{"formula": "GaLiO2", "sg": "R-3m, No. 166", "xc": "r²SCAN", "electron effective mass m* [mₑ]": 0.35}
{"formula": "FeS2I", "sg": "C2/m", "case": "+1.5% biaxial strain in the (001) plane", "xc": "GGA-PBEsol", "V/N [Å3/atom]": 19.8}
{"formula": "In2CS", "sg": "I-42d, No. 122", "xc": "PBEsol+D3", "elastic-constant Debye temperature TD [K]": 311.9}
{"formula": "Cr5Al2C3", "sg": "R-3m", "xc": "PBEsol+DMFT", "max. long-lived d moment (PM state) [Bohr magnetons]": 0.689, "largest instantaneous d-shell moment m_inst [Bohr magnetons]": 2.046, "quasiparticle mass enhancement": 1.593}
{"formula": "LiAg2SbSe4", "sg": "P-42m", "xc": "DD-r2SCANH", "calculated minimum direct energy gap [eV]": 2.195}
{"formula": "NiPdFe", "sg": "P-6m2, No. 187", "xc": "AM05+SOC", "remark": "doubtful: it includes the strain energy of another functional's geometry", "energy relative to the C2/m phase [meV per atom]": 52.42}
{"formula": "MnCrHf2", "sg": "Fm-3m, No. 225", "case": "uniaxial strain ∥ [111]: -1%", "xc": "MACE-MPA-0 (machine-learned potential)", "energy relative to the unstrained structure [meV per atom]": 0.673, "longitudinal stress in uniaxial tension (+) or compression (−) [GPa]": -1.335}
{"formula": "defect chalcopyrite Ga2CoS4", "case": "parallel spins", "xc": "GGA-PBEsol", "cell length a [Å]": 5.176, "unit-cell edge length c [Å]": 10.31, "density ρ [g/cc]": 3.926, "mean nearest-neighbour (NN) spacing [Å]": 2.246, "measured": "Ga2CoS4 (α, I-4): a = 5.254, c = 10.393 Å"}
{"formula": "wolframite-type WMgO4", "xc": "mBJ", "electron effective mass m* [mₑ]": 3.14}
{"formula": "Bi2InS4I", "sg": "C2/m", "xc": "r²SCAN", "harmonic average of the effective mass of holes over crystal directions [mₑ]": 0.783}
{"formula": "HfCaN2", "sg": "Pmmn, No. 59", "xc": "PET-OMat-S (machine-learned potential)", "remark": "without LO-TO splitting", "highest optical phonon frequency at Γ [cm^-1]": 732}
{"formula": "Ni4PdCo2Pt", "sg": "Pmmm, No. 47", "case": "uniaxial strain ∥ [100]: +0.5%", "xc": "EAM (force field)", "V/N [Å3/atom]": 11.8}
{"formula": "PtCo4Si5", "sg": "P4/m, No. 83", "xc": "SevenNet-l3i5 (machine-learned potential)", "lowest q = 0 optical phonon frequency ν_opt (minus sign if imaginary) [cm^-1]": -41.83}
{"formula": "In3AlB8", "sg": "P6/mmm", "xc": "PET-MAD-S 1.6 (machine-learned potential)", "remark": "without LO-TO splitting", "highest optical phonon frequency at Γ [cm^-1]": 839}
{"formula": "Ba2CuPd3Zn4", "sg": "C222", "case": "-1% uniaxial strain along [100]", "xc": "r²SCAN", "density of states within about 0.2 eV of the Fermi energy [states/eV per atom]": 0.453, "energy relative to the unstrained structure [meV per atom]": 0.319, "longitudinal stress in uniaxial tension (+) or compression (−) [GPa]": -0.349}
{"formula": "CuPt5", "sg": "P-6m2, No. 187", "xc": "MS-PBEl", "density of states within about 0.2 eV of the Fermi energy [states/eV per atom]": 1.254}
{"formula": "SnAlAgS4", "sg": "C2, No. 5", "case": "keeping the AgAlGeS4 lattice", "xc": "GGA-PBEsol", "electron effective mass m* [mₑ]": 0.26}
{"formula": "ZnCo3Mn5Ti3", "sg": "P3m1, No. 156", "xc": "SevenNet-l3i5 (machine-learned potential)", "formation energy from the elements [eV/atom]": -0.29}
{"formula": "Cd2Pb3Se5", "sg": "R-3m, No. 166", "xc": "r²SCAN", "calculated electronic band gap [eV]": 0.85}
{"formula": "GaAgSe2", "sg": "Pmn2_1, No. 31", "xc": "r²SCAN", "V/N [Å3/atom]": 25.2, "measured": "GaAgSe2 (I-42d): volume = 24.26 Å³/atom (diffraction)"}
{"formula": "InPu2Ge", "sg": "P4/mmm, No. 123", "xc": "PET-OMat-S (machine-learned potential)", "remark": "not the ground state", "bulk elastic modulus [GPa]": 52}
{"formula": "MnBeTe2", "sg": "I-42d, No. 122", "case": "keeping the BeZnTe2 lattice", "xc": "HSE", "calculated electronic band gap [eV]": 1.53}
{"formula": "Co2PtPd", "sg": "Pmmm", "xc": "EAM (force field)", "bulk elastic modulus [GPa]": 222}
{"formula": "Hg4PbTe5", "sg": "I-4m2, No. 119", "xc": "HSE", "cell length a [Å]": 4.700, "unit-cell edge length c [Å]": 34.16, "density ρ [g/cc]": 7.252, "mean nearest-neighbour (NN) spacing [Å]": 2.880}